Simulation summary

* HfTa$_{2}$Si$_{6}$, (001)-cut slab, about 13 Å thick ({0001} on the underlying hexagonal axes): PBEsol computed energy band gap 0.00 eV
* ordered Mg$_{0.75}$Zn$_{0.25}$O (Cmmm, #65): PBEsol computed energy band gap 3.32 eV
* zinc-blende CdS (F$\bar{4}$3m, #216): LDA computed energy band gap 0.86 eV; vs observed: band gap = 2.4 eV (sphalerite)
* Cu2GaAlO4 (P-3m1): HSE03 computed energy band gap 2.60 eV; vs observed: CuAl0.5Ga0.5O2 (alloy, R-3m): band gap = 2.84 eV (optical absorption)
* Nb$_{2}$O$_{5}$ (P2$_{1}$/m, #11): HSE06@PBE computed energy band gap 4.61 eV; vs observed: Nb2O5 (phase not stated): band gap = 3.4 eV (n-type)
* Sb$_{2}$S$_{3}$ (Pnma, #62), 2D form, 3 layers: HSE06@PBE (remark: doubtful: the step to a band edge, which was taken from another method's bands, may not hold here) computed energy band gap 1.77 eV; vs observed: bulk Sb2S3 (Pnma): band gap = 1.68 eV
* LiVF$_{3}$ (R3c, #161): r²SCAN (remark: doubtful: the cells may be in different spin or electronic states, so their differences needn't come from the stated change) computed energy band gap 2.24 eV
* InSc2N3 (P3m1), (11-20) surface, 5.2 Å film: HSE06 computed energy band gap 1.95 eV
* Cs2SnBr3I3 (Fmm2): PBE computed energy band gap 0.32 eV; vs observed: Cs2SnBr3I3 (cubic, Fm-3m): band gap = 1.43 eV
* SiGe$_{5}$C$_{6}$ (P31m, #157): HSE06 computed energy band gap 1.28 eV
* α-cristobalite SiO$_{2}$: PBE+D3 computed energy band gap 6.00 eV; vs observed: SiO2 (phase not stated): band gap = 9.0 eV (300 K)
* Pb, (0001)-cut slab, about 15 Å thick, with Ge for the outermost Pb: r²SCAN computed energy band gap 0.00 eV
* HgCd$_{2}$SeTe$_{2}$ (I$\bar{4}$m2, #119): HSEsol computed energy band gap 0.53 eV
* ordered Sn$_{0.5}$Si$_{0.5}$O$_{2}$ (010) surface (Cmmm, #65), 9.7 Å film: HSE06@PBE computed energy band gap 3.04 eV
* Cd$_{6}$S$_{5}$Se (P1, #1): r²SCAN computed energy band gap 1.45 eV
* Hf2ZrTaSi8 (C222): PBEsol computed energy band gap 0.00 eV
* FeAsS (100) surface (P2$_{1}$/c, #14), 5.2 Å film: PBE (remark: doubtful) computed energy band gap 0.00 eV; vs observed: bulk FeAsS (P21/c): band gap = 0.78 eV
* MgO (F-43m), (110) surface, 6.5 Å film: PBEsol computed energy band gap 2.84 eV; vs observed: bulk MgO (rocksalt, Fm-3m): band gap = 7.5 eV (direct)
* BaSr$_{2}$Sc$_{2}$S$_{6}$ (I4mm, #107): PBE computed energy band gap 1.14 eV
* clinopyroxene MgGeO$_{3}$ (001) surface (C2/c, #15), 10.3 Å film: PBE computed energy band gap 2.17 eV; vs observed: bulk MgGeO3 (Pbca): optical gap = 5.68 eV (polycrystal, 295 K, diffuse reflectance)
* TiMoGe2 (P-6m2), (010) surface, 9.1 Å film: PBE computed energy band gap 0.00 eV
* BaSr$_{2}$O$_{3}$ (10$\bar{1}$0) surface (P$\bar{3}$m1, #164), 12.8 Å film: HSE06@PBE computed energy band gap 1.82 eV
* ordered Nb$_{0.25}$Ta$_{0.75}$Se$_{2}$ (C2/m, #12): optB88-vdW computed energy band gap 0.00 eV
* MgZnSiO$_{4}$ (Imma, #74): TPSS computed energy band gap 3.50 eV